Calculated properties

| Formula | Symmetry | Case | lab value | Theory | Remark | Result |
|---|---|---|---|---|---|---|
| magnesium niobate | P-31m | - | MgNb2O6 (Pbcn): optical gap = 4.2 eV (single crystal, 15 K, optical absorption edge) | evGW0@PBEsol | - | theoretical band-gap energy 5.13 eV |
| C9H8BrNO2 | P-1 | P = 4 GPa | C9H8BrNO2 (P-1): a = 6.979, b = 7.412, c = 9.766 Å (single crystal, 296 K, single-crystal X-ray diffraction, on the paper's own axes) | HSE06+D3 | - | lattice parameter a 6.554 Å; lattice parameter b 6.404 Å; c 9.358 Å; calculated density 2.188 g/cm³; ⟨dNN⟩ 1.181 Å; shortest H nearest-neighbour distance 1.075 Å |
| Hf3FeRh2 | P4/mmm | - | - | DFT-PBEsol | - | near-Fermi-level density of states (DOS, window half-width ≈ 0.2 eV) 0.750 states/eV per atom; near-EF spin polarization 14.62 %; largest atomic spin magnetic moment 0.576 μ_B |
| MoO3 | Cc | - | - | DFT (r2SCAN) | doubtful: two programs disagree under PBEsol | c 5.476 Å; ⟨dNN⟩ 1.757 Å |